Simulation summary

Within DFT (r2SCAN), monoclinic Br3Fr2I2Li3 (No. 12) (remark: doubtful: the cell and its end members may not have kept one structure) is found to have an energy of mixing from Fr2Li3I5 and Fr2Li3Br5 in the C2/m structure of 2.461 meV/atom.
Within Stillinger-Weber (force field), rhombohedral ordered Cd0.2Zn0.8S0.4Te0.6 (No. 160) ((10-10) biaxial strain, ε = -0.8%) is found to have a lowest optical phonon at the zone centre (negative if imaginary) of 38.91 cm⁻¹.
In experiments on Bi2O3 (α (bismite), P21/c) at ambient pressure, the refractive index is 2.42 (at 589 nm). monoclinic Bi2O3 (at 15 GPa) was studied in DFT (PBEsol), where its lowest optical phonon at the zone centre (negative if imaginary) equals 42.57 cm⁻¹, its mean electronic relative permittivity equals 7.739 and its long-wavelength refractive index (mean over directions) equals 2.782.
trigonal Al9CuMo2 (No. 149) was studied in DFT (r2SCAN), where its formation energy equals -0.20 eV per atom.
monoclinic Br2Se2Zr (No. 12) was studied in HSE03+SOC, where its theoretical band gap equals 1.81 eV.
Measurements on unstrained MgSiN2 (wurtzite-type superstructure, orthorhombic, Pna21) find a band gap of 5.6 eV (powder, X-ray absorption and emission spectroscopy). MgSiN2 (R-3m) (on the lattice of MgCN2) was studied in DFT (r2SCAN), where its theoretical band gap equals 0.21 eV.
ZrGe (Cmcm) was studied in hybrid DFT (HSE06), where its volume equals 18.6 Å³ per atom.
tetragonal Ag2AuMg3 (No. 123) was studied in PET-MAD-S 1.6 (machine-learned potential), where its shear modulus (Hill average) equals 29.84 GPa, its Young's modulus (Hill average) equals 78.48 GPa, its elastic constant C11 equals 85.99 GPa, its elastic constant C12 equals 63.75 GPa, its elastic constant C13 equals 62.18 GPa and its elastic constant C33 equals 88.15 GPa.
monoclinic ordered Cd0.25Hg0.25Zn0.5S (No. 8) (under uniaxial strain of -0.75% in the [010] direction) was studied in PBEsol+D3(BJ), where its theoretical band gap equals 0.83 eV.
Within r2SCAN+D3(BJ)-ATM, monoclinic Sb3ScSe4Te2 (No. 6) is found to have a volume of 28.5 Å³ per atom.
Ba2ZrPdO6 (Fm-3m) was studied in DFT (r2SCAN) (remark: without LO-TO splitting), where its highest zone-center phonon frequency equals 752 cm⁻¹.
tetragonal Ba2Cl2MgSe2 (No. 139) (lattice parameters set to Ba2MgS2Cl2 values) was studied in BLYP, where its theoretical smallest direct gap equals 2.427 eV.
Within rVV10, monoclinic AlNaP2Se6 (No. 5) is found to have a bulk modulus of 26 GPa.
Within DFT (PBEsol), marcasite-type RuSb2 (No. 58) is found to have a highest zone-centre vibration of the computed cell of 248.8 cm⁻¹.
Within LAK, orthorhombic B4Co5IrSc2 (No. 65) (remark: doubtful: it includes the strain energy of another functional's geometry) is found to have an energy of mixing from ScIr3B2 and ScCo3B2 in the P6/mmm structure of -13.59 meV/atom.
monoclinic Al3CuIrRu (No. 10) was studied in v2-sregTM, where its density of states within about 0.2 eV of the Fermi level equals 0.402 states/eV per atom.
orthorhombic Pd2VZn (No. 65) was studied in DFT (LDA), where its density of states within about 0.4 eV of the Fermi level equals 0.690 states/eV per atom.
Within hybrid DFT (HSE06), trigonal Cu2Hg2MgSr (No. 164) is found to have an elastic constant C33 of 64.59 GPa, an elastic constant C44 of 15.19 GPa, a Poisson's ratio (Hill average) of 0.326, a longitudinal speed of sound in a polycrystal of 3.106 km/s, a transverse speed of sound in a polycrystal of 1.579 km/s and an elastic Debye temperature of 187.3 K.
Within DFT (PBEsol), rhombohedral AsKLi2 (No. 160) is found to have a theoretical smallest direct gap of 0.278 eV.
Within DFT (r2SCAN), orthorhombic Cl3F (No. 36) (at 6 GPa) is found to have a theoretical smallest direct gap of 2.882 eV.
ScSi2NbO8 (I-4m2) was studied in DFT (LDA), where its volume equals 10.1 Å³ per atom.
monoclinic Al2As2Cs2S (No. 12) (at 6 GPa) was studied in PET-OMat-S (machine-learned potential), where its volume equals 25.9 Å³ per atom.
monoclinic AgKMgS2 (No. 13) was studied in DFT (r2SCAN), where its mean distance from the Mg site to its 4 nearest neighbours equals 2.472 Å.
Within DFT (r2SCAN), CsRbSe (P4/nmm) is found to have a lowest optical phonon at the zone centre (negative if imaginary) of 32.74 cm⁻¹.